{"compound": "Bi8NiGe7Se20", "space_group": "P3m1", "method": "r2SCAN+rVV10", "volume [Å³ per atom]": 26}
{"compound": "tetragonal Li₂MgZnN₂", "space_group": "P-4m2", "method": "HSE06", "volume [Å³ per atom]": 10}
{"compound": "orthorhombic MnRh₆In₅", "space_group": "Cmmm", "method": "r2SCAN, from the Fermi surface", "mean plasma frequency [eV]": 3.18}
{"compound": "rhombohedral InGaAsP", "space_group": "R3m", "method": "the study of doping limits (r2SCAN+rVV10, against HSE06's band edges)", "n-type doping limit below the conduction-band bottom [eV]": -0.64, "p-type doping limit above the valence-band top [eV]": -0.75}
{"compound": "monoclinic YAg₃Cl₆", "space_group": "C2/m", "method": "r2SCAN", "density [g/cm³]": 4.09, "energy above competing phases [meV/atom]": 15, "cohesive energy [eV/atom]": 3.47}
{"compound": "monoclinic Ag₂Cd₃", "space_group": "C2/m", "system": "(11-2)-oriented surface", "method": "r2SCAN", "adsorption energy of H by r2SCAN [eV]": 0.163, "adsorption energy of CO by r2SCAN [eV]": -0.08, "adsorption energy of H less that of CO by r2SCAN [eV]": 0.24}
{"compound": "Sn4TeS3", "space_group": "Pm", "method": "G0W0 with spin-orbit coupling", "calculated band gap [eV]": 0.9}
{"compound": "hexagonal CaZrPt₂As₂", "space_group": "P6₃/mmc", "method": "r2SCAN", "density [g/cm³]": 9.40, "energy above competing phases [meV/atom]": 35, "cohesive energy [eV/atom]": 5.29, "states at Fermi level [per eV per atom]": 0.38}
{"compound": "orthorhombic TaSi", "space_group": "Cmcm", "method": "r2SCAN, harmonic", "lowest optical phonon at Γ (negative if imaginary) by r2SCAN [cm⁻¹]": 146, "highest phonon at Γ without the LO shift by r2SCAN [cm⁻¹]": 471, "lowest phonon among the waves that double the cell (negative if imaginary) by r2SCAN [cm⁻¹]": -55, "most imaginary phonon (negative, or 0 if there is none) by r2SCAN [cm⁻¹]": -55, "top of the phonon spectrum by r2SCAN [cm⁻¹]": 490}
{"compound": "α-magnesium sulphate", "method": "HSE06", "calculated least direct gap [eV]": 7.94}
{"compound": "Li3Sc5S8", "space_group": "R-3m", "method": "r2SCAN+rVV10", "density [g/cm³]": 2.99, "energy above competing phases [meV/atom]": -5, "cohesive energy [eV/atom]": 5.25, "states at Fermi level [per eV per atom]": 0.25}
{"compound": "orthorhombic Nd₂Ni₂Al", "space_group": "Immm", "system": "(112)-oriented surface, ISPIN = 1", "method": "r2SCAN", "work function [eV]": 3.3}
{"compound": "monoclinic HfTa₃N₆", "space_group": "P2₁/m", "method": "r2SCAN", "bulk modulus [GPa]": 300}
{"compound": "trigonal BaNiTeO₆", "space_group": "P312", "method": "r2SCAN+U, of the electrons alone, at long wavelengths", "birefringence": 0.442, "refractive index": 2.161}
{"compound": "tetragonal LaHf₂Ir₂", "space_group": "I4/mmm", "method": "r2SCAN", "volume [Å³ per atom]": 22}
{"compound": "Cu2MgIn2S5", "space_group": "C222", "system": "(150) surface", "method": "r2SCAN", "surface energy [J/m²]": 0.6}
{"compound": "orthorhombic BaDy₂Te₄", "space_group": "Pnma", "method": "HSE06", "remark": "4f levels left out", "calculated band gap [eV]": 1.4}
{"compound": "cubic Hf₃Zn₃N", "space_group": "Fd-3m", "method": "revTPSS", "volume [Å³ per atom]": 15}
{"compound": "YFeCo3B", "space_group": "P6/mmm", "method": "r2SCAN", "density [g/cm³]": 7.33, "energy above competing phases [meV/atom]": 74, "cohesive energy [eV/atom]": 5.10, "states at Fermi level [per eV per atom]": 0.68}
{"compound": "delta-gallium(II) selenide", "space_group": "P6₃mc", "experiment": "GaSe (P-6m2): formation enthalpy = -159 kJ/mol, or -0.824 eV/atom (298 K)", "method": "r2SCAN+D4", "formation energy [eV per atom]": -0.7}
{"compound": "Ni21Sn2B6", "space_group": "Fm-3m", "method": "r2SCAN", "density [g/cm³]": 8.84, "energy above competing phases [meV/atom]": -24, "cohesive energy [eV/atom]": 5.14, "states at Fermi level [per eV per atom]": 0.55}
{"compound": "trigonal Ti₆CN", "space_group": "P-31c", "method": "r2SCAN", "shear modulus [GPa]": 50, "Young's modulus [GPa]": 136}
{"compound": "trigonal TiRh₃Zn₂", "space_group": "P-3m1", "system": "(11-20)-oriented surface", "method": "r2SCAN+rVV10", "surface energy [J/m²]": 2.4}
{"compound": "Mg2ZnTe3", "space_group": "Cc", "method": "HSE06", "calculated least direct gap [eV]": 2.92, "calculated band gap with spin-orbit coupling [eV]": 2.63}